First-principles data

CdI2-type MgI2 (space group P-3m1) was studied in r2SCAN+rVV10 (remark: without LO-TO splitting), where its maximum zone-center phonon frequency (no LO-TO splitting) equals 264 1/cm. Within r2SCAN+rVV10, SbF5 (space group C2/c) (remark: without LO-TO splitting) is found to have a maximum zone-center phonon frequency (no LO-TO splitting) of 720 1/cm. tetragonal BaNdMn2O5 (space group P4/mmm) was studied in r2SCAN+U (remark: has imaginary modes; without LO-TO splitting), where its maximum zone-center phonon frequency (no LO-TO splitting) equals 542 1/cm. SnAs2Te4 (space group R-3m) was studied in r2SCAN+rVV10 (remark: has imaginary modes; without LO-TO splitting), where its maximum zone-center phonon frequency (no LO-TO splitting) equals 188 1/cm. monoclinic ZnScVO4 (space group C2/m) was studied in r2SCAN+U (remark: has imaginary modes; without LO-TO splitting), where its maximum zone-center phonon frequency (no LO-TO splitting) equals 653 1/cm. cubic MgCoCr4O8 (space group F-43m) was studied in r2SCAN+U (remark: without LO-TO splitting), where its maximum zone-center phonon frequency (no LO-TO splitting) equals 685 1/cm. Within r²SCAN, Sr-åkermanite (distrontium magnesium disilicate) (space group P-421m) (remark: without LO-TO splitting) is found to have a maximum zone-center phonon frequency (no LO-TO splitting) of 1007 1/cm. In experiments on it, the highest zone-centre phonon is 1006 cm⁻¹ (powder, FT-IR absorption in KBr discs). Within r²SCAN, monoclinic Ca2LaTaO6 (space group C2/m) (remark: has imaginary modes; without LO-TO splitting) is found to have a maximum zone-center phonon frequency (no LO-TO splitting) of 774 1/cm.